Calculated properties

compound  symmetry  system  method  formation energy from the elements [eV atom⁻¹]  experimental value
monoclinic Cs$_{2}$RbErO$_{3}$  #12  -  r2SCAN+rVV10  -2.19  -
monoclinic cadmium arsenate  #14  -  r2SCAN+rVV10  -1.47  Cd3(AsO4)2 (phase not stated): formation enthalpy = -1934.3 kJ/mol (298.15 K)
orthorhombic CsTlPb  #74  -  r²SCAN  -0.16  -
tetragonal ScAu$_{2}$  #139  -  r²SCAN  -0.87  formation enthalpy = -250.2 kJ/mol (high-temperature direct synthesis calorimetry)
tetragonal Zr$_{2}$Cd  #139  -  r²SCAN  -0.13  -
tetragonal ScIn$_{3}$S$_{6}$  #141  -  r2SCAN+rVV10  -1.11  -
rhombohedral Mn$_{2}$Ru$_{4}$GaGe  #166  -  r²SCAN  -0.36  -
orthorhombic CdSnSbP  #24  -  r2SCAN+rVV10  -0.06  -
monoclinic Sr$_{2}$P$_{6}$O$_{17}$  #4  -  r²SCAN  -2.57  -
MgSc2S3  Immm  -  r²SCAN  -1.90  -
perovskite gadolinium scandate  -  -  r2SCAN+rVV10  -3.87  -
hexagonal YAl$_{3}$Ge$_{3}$  #186  -  r²SCAN  -0.35  -
Er3CuAl3Si2  P-62m  -  r²SCAN  -0.70  -
monoclinic La$_{2}$ZnNiO$_{6}$  #14  no spin  r2SCAN+U  -2.55  -
tetragonal cobalt distannide  #140  -  r2SCAN+rVV10  0.06  -
orthorhombic Sb$_{3}$O$_{7}$F  #65  -  r2SCAN+rVV10  -1.56  -